Task: estimate the DFT-r2SCAN result for ScInTeSe in Pc (superlattice, 2/2 stacking) (remark: doubtful: it includes the strain energy of another functional's geometry).
Answer: E_form -1.17 eV/atom

Q: What does SevenNet-l3i5 (machine-learned potential) give for NaLiB2C2 in P-3m1 (superlattice, 1/1 stacking)?
A: The E_form is -0.23 eV/atom.

Task: estimate the r2SCAN+rVV10 result for Ir2CoNi in I-4m2.
Answer: E_form 0.08 eV/atom

Task: estimate the r2SCAN+D3(BJ) result for GeBiSe in C2/m.
Answer: E_form -0.08 eV/atom

Q: What does MACE-MPA-0 (machine-learned potential) give for the Sr-Ni-Co compound Sr4NiCo3 in Pmm2?
A: The E_form is 0.20 eV/atom.

Task: estimate the DFT-HSE06 result for the Ti-Ta-Nb compound Ti2TaNb in Pmm2 (superlattice, 1/1 stacking) (remark: doubtful: it includes the strain energy of another functional's geometry).
Answer: E_form 0.08 eV/atom

Q: What does DFT-PBEsol give for the Zr-Ta-Al-Sn compound ZrTa3AlSn in Aem2 (superlattice, 1/1 stacking)?
A: The E_form is -0.04 eV/atom.

In experiments on YTaO4 (M' monoclinic, P2/c), the formation enthalpy is -2067 kJ/mol (powder, 298 K, oxide melt solution calorimetry with literature oxide enthalpies).
Q: What does mBEEF give for T-yttrium tantalate (remark: doubtful: it includes the strain energy of another functional's geometry)?
A: The E_form is -3.55 eV/atom.

Q: What does DFT-PBEsol give for the Mo-Pt compound MoPt3 in Pm-3m?
A: The E_form is -0.14 eV/atom.

Q: What does DFT-HSE06 give for the Ba-Sr-Hg-Ga compound Ba2Sr2Hg3Ga in Pmm2 (superlattice, 1/1 stacking)?
A: The E_form is -0.46 eV/atom.

Q: What does DFT-PBEsol give for Nb2Ta2Co6AgIr in R3m (superlattice, 2/2 stacking)?
A: The E_form is -0.09 eV/atom.

Task: estimate the SevenNet-l3i5 (machine-learned potential) result for Fe2Pt2NiAuCu2 in P-4m2 (superlattice, 1/1 stacking).
Answer: E_form -0.13 eV/atom

Task: estimate the DFT-HSE06 result for Hf3Zr3Ge2N in P-31m (2 + 2 superlattice).
Answer: E_form -0.52 eV/atom

Task: estimate the r2SCAN+SOC result for Sc3BiSbTe in P2/m (superlattice, 1/1 stacking) (remark: doubtful: it includes the strain energy of another functional's geometry).
Answer: E_form -1.11 eV/atom

Q: What does DFT-HSE06 give for the ruthenium carbide RuC2 in Pmmn (remark: doubtful: it includes the strain energy of another functional's geometry)?
A: The E_form is 0.53 eV/atom.

Task: estimate the DFT-HSE06 result for the Hf-Ti-Nb compound HfTiNb4 in C2/m (superlattice, 2/2 stacking) (remark: doubtful: this method may have relaxed the cell to another structure than the given one).
Answer: E_form 0.08 eV/atom